{"compound": "CaNi5Al7", "space_group": "Imm2", "method": "r2SCAN", "volume per atom [Å^3/atom]": 14}
{"compound": "Hf2CuGa2", "space_group": "C2/m", "method": "r2SCAN", "volume per atom [Å^3/atom]": 17}
{"compound": "K3NO4", "space_group": "Pnma", "lab value": "volume = 15.38 Å³/atom (diffraction)", "method": "r2SCAN", "volume per atom [Å^3/atom]": 15}
{"compound": "Cu8Sb", "space_group": "I4/mmm", "method": "r2SCAN", "volume per atom [Å^3/atom]": 13}
{"compound": "Ba3Pr2UAs6", "space_group": "C2/m", "method": "r2SCAN+rVV10", "volume per atom [Å^3/atom]": 31}
{"compound": "Hf3Zr4Fe2", "space_group": "P-1", "method": "r2SCAN", "volume per atom [Å^3/atom]": 20}
{"compound": "Hf3Fe8Sn", "space_group": "R3m", "method": "r2SCAN", "volume per atom [Å^3/atom]": 14}
{"compound": "Co5RhAl6", "space_group": "Cmmm", "method": "r2SCAN", "volume per atom [Å^3/atom]": 12}
{"compound": "Hf3Zr", "space_group": "P63/mmc", "method": "r2SCAN", "volume per atom [Å^3/atom]": 23}
{"compound": "Rb2CoF4", "space_group": "I4/mmm", "method": "r2SCAN+U", "volume per atom [Å^3/atom]": 17}
{"compound": "Li8ScO6", "space_group": "R-3", "method": "r2SCAN", "volume per atom [Å^3/atom]": 9}
{"compound": "LaCe3Ac2N6", "space_group": "C2/m", "method": "r2SCAN", "volume per atom [Å^3/atom]": 18}
{"compound": "CdFe2PaO6", "space_group": "P1", "method": "r2SCAN+U", "volume per atom [Å^3/atom]": 12}
{"compound": "MgPd5Au2", "space_group": "I4/mmm", "method": "r2SCAN", "volume per atom [Å^3/atom]": 16}
{"compound": "Na4CdU3N8", "space_group": "R-3m", "method": "r2SCAN", "volume per atom [Å^3/atom]": 14}
{"compound": "Ag4Zn5Ga2", "space_group": "P2/m", "method": "r2SCAN", "volume per atom [Å^3/atom]": 16}